Within LDA, intermetallic Pt2AuAg (space group P2/m) (applied [010]–[001] shear of +1.8%) (remark: doubtful) is found to have a Fermi velocity averaged over the Fermi surface of 6.452 10⁵ m/s.

HfTe2 (space group P-3m1) was studied in LDA (remark: doubtful), where its Fermi velocity averaged over the Fermi surface equals 4.663 10⁵ m/s.

Within rSCAN, Cu3Au-type NaPb3 (remark: doubtful) is found to have a Fermi velocity averaged over the Fermi surface of 6.268 10⁵ m/s.

Within LDA, Se (space group C2/m) (under 1 GPa) is found to have a Fermi velocity averaged over the Fermi surface of 5.717 10⁵ m/s.

intermetallic Eu2HgAl (space group Fm-3m) was studied in PBE, where its Fermi velocity averaged over the Fermi surface equals 2.053 10⁵ m/s and its largest on-site spin moment equals 6.548 μB.

LiAlTe2 (space group Amm2) was studied in PBE+D3, where its Fermi velocity averaged over the Fermi surface equals 6.132 10⁵ m/s.

Within PBEsol, S (space group Pm-3m) (remark: doubtful) is found to have a Fermi velocity averaged over the Fermi surface of 15.22 10⁵ m/s.

Within revPBE, L11 NiCu (space group R-3m) is found to have a Fermi velocity averaged over the Fermi surface of 3.326 10⁵ m/s and a largest on-site spin moment of 0.140 μB.

beta1-Ni3Si was studied in r2SCAN, where its Fermi velocity averaged over the Fermi surface equals 1.723 10⁵ m/s.

In experiments on FeCo2Si (Fm-3m), the ordered moment is 2.6 μB (L2_1 full Heusler, for Fe, 300 K, XMCD at L2). Within PBE, iron cobalt silicide (FeCo2Si) (space group Fm-3m) is found to have a Fermi velocity averaged over the Fermi surface of 2.855 10⁵ m/s, a largest on-site spin moment of 2.774 μB, a directionally averaged bare plasma frequency of 6.138 eV and a product of resistivity and electron mean free path, averaged over directions of 8.472 10⁻¹⁶ Ω m².

intermetallic MgPb (space group Pmma) was studied in PBE, where its Fermi velocity averaged over the Fermi surface equals 11.19 10⁵ m/s.

Within PBE, barium germanide (BaGe) (space group Cmcm) (uniaxially strained by +2% along [001]) (remark: doubtful) is found to have a Fermi velocity averaged over the Fermi surface of 3.194 10⁵ m/s.

Experimentally, unstrained TiSe2 (P-3m1) has a C11 of 120 GPa. Experimentally, unstrained TiSe2 (trigonal, P-3m1) has a C12 of 42 GPa (single crystal, inelastic neutron scattering). Within LDA, titanium selenide (TiSe2) (space group P-3m1) (fixed SnSe2 cell) is found to have a Fermi velocity averaged over the Fermi surface of 2.060 10⁵ m/s, a G_Hill of 15.61 GPa, a Hill Young's modulus E_H of 33.44 GPa, an elastic stiffness constant C11 of 59.66 GPa, an elastic stiffness constant C12 of 0.21 GPa and an elastic stiffness constant C13 of 0.44 GPa.

Within PBE, intermetallic TiNiCuLi (space group P4mm) is found to have a Fermi velocity averaged over the Fermi surface of 3.245 10⁵ m/s.

Within PBE, EuGe2 (space group P6/mmm) is found to have a Fermi velocity averaged over the Fermi surface of 3.483 10⁵ m/s and a largest on-site spin moment of 6.653 μB.

Experimentally, MnTe (P63/mmc) has an ordered moment of 4.62 μB (for Mn, at 2 K, by neutron diffraction, on a single crystal). Within AM05, manganese telluride (MnTe) (space group P63/mmc) ((0001) biaxial strain, ε = -1.5%) is found to have a Fermi velocity averaged over the Fermi surface of 3.289 10⁵ m/s, a largest on-site spin moment of 3.735 μB, an energy difference ΔE with respect to the unstrained lattice of 2.187 meV atom⁻¹ and a ⟨σ_∥⟩ (tension positive) of -1.146 GPa.